Calculated properties

| Formula | Space group | Case | measured | Functional | Remark | Formation energy [eV/atom] |
|---|---|---|---|---|---|---|
| Ti2SSeTe2 | R3m, #160 | - | - | DFT-HSE06 | doubtful: it includes the strain energy of another functional's geometry | -1.01 |
| Nb3Mn5Co3Al | P3m1, #156 | - | - | OFR2 | doubtful: it includes the strain energy of another functional's geometry | -0.21 |
| MgIn2Se4 | P-42m, #111 | - | - | DFT-HSE06 | - | -0.88 |
| CsHfI3 | P6_3/mmc, #194 | - | - | DFT-PBEsol | - | -1.15 |
| Mg4Au3Sb | I4/mmm, #139 | - | - | DFT-HSE06 | - | -0.46 |
| C12H12Cl4N2Ni | P-1, #2 | - | - | PET-OMat-S+D3(BJ) (machine-learned potential) | - | -0.26 |
| ZnIn3AsTe4 | P1, #1 | P1 ordered phase, 39% dissimilar pairs | - | DFT-HSE06 | - | -0.46 |
| MnIrPt6 | I4/mmm, #139 | - | - | DFT-PBEsol | - | -0.14 |
| SrVMnP2 | I-4m2, #119 | - | - | SCAN+rVV10 | doubtful: it includes the strain energy of another functional's geometry | -0.94 |
| FeNi3B4 | Pmm2 | - | - | DFT-r2SCAN | doubtful: it includes the strain energy of another functional's geometry | -0.24 |
| In3AlGa2P3Sb3 | P31c, #159 | - | - | DFT-r2SCAN | - | -0.30 |
| LiNaBi2Se4 | P2/m, #10 | - | - | DFT-PBEsol | - | -0.72 |
| La5Zn3 | P6_3/mcm, #193 | - | - | DFT-PBEsol | - | -0.14 |
| SrAgO2 | Cmmm | - | - | revTPSS | doubtful: it includes the strain energy of another functional's geometry | -1.43 |
| UAgP2 | I4/mmm, #139 | - | - | PET-OMat-S (machine-learned potential) | - | -0.54 |
| IrCo2CuGa4 | R-3m, #166 | - | - | MACE-MPA-0 (machine-learned potential) | - | -0.23 |
| Hf2MoPt | P4/mmm | - | - | rSCAN | - | -0.70 |
| ordered In0.4Ga0.6P | Cm, #8 | - | - | PET-OMat-S (machine-learned potential) | - | -0.33 |
| In4GaN2As3 | Cm | - | - | SCAN+rVV10 | doubtful: it includes the strain energy of another functional's geometry | -0.08 |
| Sc3PtAu2 | P4/mmm, #123 | - | - | DFT-HSE06 | - | -1.03 |
| PtCu5Al4 | P3m1, #156 | - | - | SevenNet-l3i5 (machine-learned potential) | - | -0.08 |
| K3Rb2AuO2Te | P-4m2, #115 | - | - | DFT-PBEsol | - | -1.05 |
| SnCl2 | Fm-3m, #225 | - | SnCl2 (Pnma): formation enthalpy = -325.1 kJ/mol (298 K, tabulated standard enthalpy of formation) | rev-vdW-DF2 | - | -1.14 |
| ordered Zr0.5Ti0.5Ag4 | C2/m, #12 | - | - | PET-MAD-S 1.6 (machine-learned potential) | - | 0.01 |